DFT results

formula, space group, system, functional, remark, computed bandgap [eV], expt.
zinc-blende gallium(III) arsenide, -, "-3% equibiaxial strain in (001), other strain components zero", DFT-HSE06, -, 1.82, "unstrained GaAs (cubic, F-43m): band gap 1.35 eV"
LuNiSb, F-43m, on the lattice of ScNiSb, DFT-HSE06, -, 0.40, -
fluorite-type barium dichloride, -, -, WC, -, 5.62, -
cubic dipotassium selenide, "Fm-3m, No. 225", lattice parameters set to K2S values, DFT-PBEsol, -, 2.36, -
rock-salt ZrN, Fm-3m, at 16 GPa, DFT (LDA), -, 0.00, "ZrN (Fm-3m) at ambient pressure: band gap 0 eV (a metal, no gap)"
LiAlGe, I41md, -, DFT-r2SCAN, -, 0.00, -
B20 ruthenium monosilicide, -, -, HSEsol, "doubtful: the step to a band edge, which was taken from another method's bands, may not hold here", 0.62, band gap 0.26 eV (electrical transport)
B1 calcium monoselenide, -, -, PBE+SOC, -, 1.85, "band gap 3.85 eV (NaCl type, single crystal, 2 K, indirect, X conduction band to Gamma valence band)"